Computed values

Calculations on MnTiBr<sub>6</sub> (R-3, No. 148) with SCAN (remark: doubtful) yield a harmonic mean of the directional hole effective masses of 0.920 m_e. Calculations on C6H2Cl2Te4 (P21/c) with HSE06+D3(BJ) (remark: doubtful: it includes the strain energy of another functional's geometry) yield a heat of formation of 0.38 eV per atom. Calculations on CuAgAl<sub>2</sub>Te<sub>4</sub> (C2, No. 5) with r2SCAN yield a lattice parameter a of 8.749 Å, a length of lattice vector b of 12.11 Å, a length of lattice vector c of 6.188 Å, a volumetric mass density of 5.270 g/cm³ and a nearest-neighbor distance averaged over all atoms of 2.631 Å. With SevenNet-l3i5 (machine-learned potential), we obtain for Mg2Ru3O8 (C2/m) (remark: doubtful: the cell is unstable against strain in DFT) a G<sub>H</sub> of 25.42 GPa, a Young's modulus E in the Hill approximation of 71.92 GPa, a Hill-averaged Poisson ratio of 0.415, a longitudinal wave speed c<sub>L</sub> in a polycrystal of 5.661 km s⁻¹, a shear sound speed (polycrystalline) of 2.162 km s⁻¹ and a Debye temperature derived from elastic moduli of 325.7 K. With MACE-MPA-0 (machine-learned potential), we obtain for La<sub>2</sub>Si<sub>2</sub>O<sub>7</sub> (lanthanum disilicate) (Fd-3m, No. 227) a mean atomic volume of 11.5 Å³/atom. Measurements on La2Si2O7 (P-1) find a volume of 13.17 Å³/atom (diffraction). Calculations on double perovskite Ba<sub>2</sub>YbTaO<sub>6</sub> with r2SCAN yield a mean atomic volume of 14.7 Å³/atom. In the lab, it shows a volume of 14.77 Å³/atom (diffraction). With MACE-MPA-0 (machine-learned potential), we obtain for Cu3VSe2Te2 (I-4m2) a bulk modulus B of 28 GPa. With HISS, we obtain for GdCoPb<sub>5</sub> (P4/mmm, No. 123) ((001) biaxial strain, ε<sub>∥</sub> = +2%, ε<sub>⊥</sub> = 0) a magnetic moment per atom of 1.29 μ_B/atom.